Experiment gives unstrained AgAlS2 (I-42d) a band gap of 3.13 eV (single crystal, room-temperature gap). With HISS, we obtain for trigonal AgAlS2 in No. 156 ((0001) biaxial strain, ε = +1.5%) a computed band gap of 3.43 eV.

With PBEsol, we obtain for CuZn2Al6 in P-62m a computed band gap of 0.00 eV.